Computed values

Formula; Space group; System; Functional; Remark; Result; lab value
Cu7Ni5; #156; Mn incorporated on the Cu sublattice (Mn_Cu) (site 6 of 7), 4.76% Mn; DFT-r2SCAN; doubtful; spin polarisation near the Fermi level -54.07 %; -
Ca2PdPtO6; P312; -; DFT (LDA); -; formation energy -1.89 eV/atom; -
AuF2 (gold(II) fluoride); #64; -; DFT-r2SCAN; -; density of states within about 0.4 eV of the Fermi level 0.380 states/eV per atom; -
FePd3; #12; Ag incorporated on the Pd sublattice (Ag_Pd) (site 3 of 3), 1 in 24; DFT-r2SCAN; -; "lattice constant a 5.501 Å; lattice constant b 5.501 Å; lattice constant c 8.124 Å; mean distance from the doped site to its 12 nearest neighbours 2.757 Å; change in volume per atom 0.483 %"; -
FeGa3 (iron trigallide); #136; Mg incorporated on the Ga sublattice (Mg_Ga) (3-fold site), 1 in 24; vdW-DF-cx; -; "net spin moment of the cell 1 μB; largest spin moment on one atom 0.530 μB"; -
corundum-type diindium trioxide; #167; -; DFT-r2SCAN; -; "lattice constant a 5.519 Å; lattice constant c 14.59 Å"; a = 5.487, c = 14.51 Å (α, corundum)
Bi5Ca2In; #139; neutral native In interstitial (In_i), 32-atom cell, from the pure elements; AM05; doubtful: it includes the strain energy of another functional's geometry; formation energy 1.14 eV; -
CoSnTi4 (101) surface; #124; 8.0 Å film; DFT-PBEsol; -; work function 3.96 eV; -
Nb7O9Sr; #123; neutral Nb vacancy (V_Nb) (site 2 of 3), 34-atom cell, from the pure elements; MACE-MPA-0 (machine-learned potential); -; formation energy 2.85 eV; -
B2PV5; #140; neutral P vacancy (Vac_P), 32-atom cell, from the pure elements; DFT-HSE06; doubtful: it includes the strain energy of another functional's geometry; formation energy 6.68 eV; -
Ge2Ti2V; #127; -; PBEsol+DMFT; -; computed band gap 0.00 eV; -
Ag2CoRu; #164; Mg incorporated on the Ag sublattice (Mg_Ag) (next to 9 Ag and 3 Ru), 25% Mg; rSCAN; -; "density of states within about 0.4 eV of the Fermi level 0.691 states/eV per atom; spin polarisation near the Fermi level -38.88 %; net spin moment of the cell 6.229 μB; largest spin moment on one atom 1.980 μB"; -
Cs5AuAs2; R-3m; -; PET-OMAD-S (machine-learned potential); -; bulk modulus 17 GPa; -
Ca2Pd2Bi; -; (100) film, about 8 Å thick (on the ordered crystal's own axes), with Mg for the outermost Ca; DFT-r2SCAN; -; work function 3.58 eV; -
Au3Pd3Sc (0001) surface; #148; 9.3 Å film; DFT-r2SCAN; -; "mean distance to the nearest neighbour 2.733 Å; distance between the film's outermost nuclei 7.115 Å; shortest distance between two atoms 2.676 Å"; -
MgLaPdAg; R3m; (11-20) surface, 4.6 Å film; DFT-PBEsol; -; work function 3.17 eV; -
CdMg4O6Zn; #5; -; MACE-MPA-0 (machine-learned potential); -; "transverse speed of sound in a polycrystal 4.032 km/s; elastic Debye temperature 611.2 K"; -
SnTe8Ti4; #216; -; SevenNet-l3i5 (machine-learned potential); -; bulk modulus 23 GPa; -
SrSn5Te6; C2/m; (010) surface, 6.7 Å film; DFT-HSE06; -; work function 4.67 eV; -
HgZn2Te3; I-4m2; (100) surface, 8.8 Å film; DFT-PBEsol; -; surface energy 0.27 J/m2; -
CaPt2ScTi; #119; Ta incorporated on the Sc sublattice (Ta_Sc), 1 in 5; DFT-r2SCAN; -; "lattice constant a 4.427 Å; lattice constant c 10.77 Å; mean distance from the doped site to its 4 nearest neighbours 2.529 Å; change in volume per atom -0.440 %"; -
HfN3NbZr; #187; W incorporated on the Hf sublattice (W_Hf), 1 in 8; MS-B86bl; -; density of states within about 0.4 eV of the Fermi level 0.277 states/eV per atom; -
Au4Ba2Ga3Zn; #21; Al incorporated on the Ga sublattice (Al_Ga) (4-fold site), 1 in 9; DFT-PBEsol; -; density of states within about 0.4 eV of the Fermi level 0.537 states/eV per atom; -
Al3GaIr2Zr2; #8; -; SevenNet-l3i5 (machine-learned potential); -; formation energy -0.82 eV/atom; -
Al5Co2; #194; Ga incorporated on the Al sublattice (Ga_Al) (next to 10 Al and 3 Co), 1 in 20; DFT-HSE06; -; substitution energy 0.26 eV; -
Ag4AuMg2Pd5; #8; -; vdW-DF-C09; doubtful: it includes the strain energy of another functional's geometry; formation energy -0.28 eV/atom; -
Al3Ir2La (110) surface; #63; 12.3 Å film; N12; -; work function 2.98 eV; -
BaPbF6 (barium hexafluoroplumbate(IV)); #148; -; PET-MAD-S 1.6 (machine-learned potential); -; volume 15.1 Å³/atom; BaPbF6 (R-3m): volume 15.08 Å³/atom (diffraction)
rock-salt lead polonide (001) surface; -; 16.4 Å film; DFT-PBEsol; -; computed band gap 0.35 eV; -
ordered Hg0.5Zn0.5Te; #186; -; DFT-r2SCAN; -; "lattice constant a 4.478 Å; lattice constant c 14.71 Å"; -
Cd3HgSTe4Zn; #1; -; DFT-HSE06; doubtful: it includes the strain energy of another functional's geometry; energy of mixing from HgZn4STe4 and HgCd4STe4 in the I-4 structure 2.228 meV/atom; -
MgP3Rh4Y2; #21; Sb incorporated on the P sublattice (Sb_P) (8-fold site), 1 in 9; DFT-r2SCAN; -; substitution energy 0.40 eV; -